Calculated properties

tetragonal LaBe₂H₇ (P4₁2₁2)
functional: HSE06
calculated band-gap energy: 3.18 eV

W9O24Cl5 (P2), no spin
functional: r2SCAN
formation energy: -2.11 eV/atom

tetragonal LaGa₂Ge₂ (I4/mmm), no spin
functional: r2SCAN
theoretical density: 6.57 g/cm3
E_coh: 3.83 eV/atom
DOS at the Fermi level: 0.523 per eV per atom

trigonal Nb₄Tl₂C₃ (P3̄m1)
functional: r2SCAN
volume: 15.0 Å^3/atom

trigonal Ba₂ThP₂S (P3̄m1)
functional: r2SCAN+rVV10
formation energy: -1.86 eV/atom

hexagonal barium fluoride (BaF₂) (P6₂22)
functional: PBE
volume: 17.6 Å^3/atom
experiment: BaF2 (Fm-3m): volume 19.86 Å³/atom (diffraction)

Li2Be(CO3)2 (P1)
functional: r2SCAN
volume: 9.3 Å^3/atom

tetragonal LiRaSeF (P4/nmm)
functional: HSE06
net magnetization: 0.00 Bohr magnetons per atom

monoclinic NaYI₂Br₂ (P2/m)
functional: PBE
net magnetization: 0.00 Bohr magnetons per atom

Tl3TaO4 (P21)
functional: HSE06
formation energy: -1.62 eV/atom

orthorhombic CrThO₄(IO₃)₂ (P2₁2₁2₁)
functional: r2SCAN+rVV10
rigidity modulus: 26 GPa
E-modulus: 66 GPa

Hf3Ir2Pt13Sn2 (P4/mmm)
functional: PBE
formation energy: -0.75 eV/atom

orthorhombic lanthanum tantalum oxynitride (LaTaON₂) (Ima2)
functional: r2SCAN+D4
net magnetization: 0.00 Bohr magnetons per atom

tetragonal CeRu₂Ge₂ (I4/mmm)
functional: r2SCAN
calculated band-gap energy: 0.00 eV
experiment: band gap 0 eV (a metal, no gap)

NiMnSbO6 (C2/m)
functional: r2SCAN
net magnetization: 0.44 Bohr magnetons per atom

tetragonal InPaF₈ (P4̄)
functional: r2SCAN+rVV10
volume: 11.9 Å^3/atom

Cs2KAgO2 (Pnnm)
functional: r2SCAN+rVV10
volume: 25.2 Å^3/atom

triclinic MnTiBr₅ (P1̄)
functional: r2SCAN+U+rVV10
maximum local magnetic moment: 4.53 μ_B
magnetisation μ_0M: 0.00 T
ferromagnetic stabilization energy relative to the lowest competing magnetic order: -2 meV per magnetic atom

triclinic KFeO(SeO₃) (P1)
functional: PBE
theoretical density: 3.53 g/cm3
E_coh: 4.18 eV/atom

Ca4Mn3O7 (R3), metal: Li, role: anode
functional: r2SCAN+U
average voltage vs. Li down to 0.05 V: 1.08 V
Li storage capacity down to 0.05 V: 368 mAh/g
relative volume change upon reaction with lithium down to 0.05 V: 29 %

cubic Cs₂PtAt₆ (Fm3̄m)
functional: HSE06
calculated lowest direct bandgap: 0.48 eV

triclinic Pb₃I₅Cl (P1̄)
functional: PBE
volume: 63.9 Å^3/atom

rhombohedral Li₄Ni₂GaGe₃ (R3̄m)
functional: a learned potential, on a structure that the potential relaxed and DFT didn't
MLIP-relaxed volume (no DFT relaxation): 13.17 Å^3/atom
energy of formation ΔE_f from a machine-learned interatomic potential at the geometry optimized with that potential rather than DFT: -0.316 eV/atom
MLIP energy above competing phases (MLIP-relaxed structure, no DFT relaxation): 64 meV atom⁻¹

trigonal NbNi₈Te₂ (P3̄)
functional: r2SCAN+rVV10
volume: 15.6 Å^3/atom

trigonal Cu₂Al₃(112̄0) surface (P3̄m1)
functional: r2SCAN
workfunction: 4.56 eV

Ba2FeRuO6 (Fm-3m), u: 5.2, double counting: following, kelvin: 600
functional: PBEsol+DMFT at 600 K with U = 5.2 eV, paramagnetic
DMFT gap in the paramagnetic phase: 0.8 eV
max. long-lived local moment m_z (DMFT, PM phase): 4.6 μ_B
largest single-axis instantaneous local moment from dynamical mean-field theory: 4.60 μ_B

monoclinic LiCr₂F₆ (Pc)
functional: r2SCAN
volume: 11.2 Å^3/atom

hexagonal rhenium trioxide (ReO₃) (P6₃22)
functional: PBE
theoretical density: 8.37 g/cm3
decomposition energy ΔE_d (compound minus competing phases): 111 meV atom⁻¹
E_coh: 5.86 eV/atom
DOS at the Fermi level: 0.21 per eV per atom
experiment: ReO3 (Pm-3m): density 7.4 g/cm³

orthorhombic dicalcium germanide (Ca₂Ge) (Pnma)
functional: r2SCAN+rVV10
net magnetization: 0.00 Bohr magnetons per atom

NiB4 (Pnnm)
functional: r2SCAN
theoretical density: 4.57 g/cm3
E_coh: 5.82 eV/atom
DOS at the Fermi level: 0.284 per eV per atom

monoclinic MnFeO₂ (C2/m)
functional: r2SCAN+U
volume: 10.6 Å^3/atom

orthorhombic YNiAl₂ (Cmcm)
functional: the RPA on formation and cohesion (on PBEsol's orbitals)
energy of formation from the elements within the RPA: -0.67 eV/atom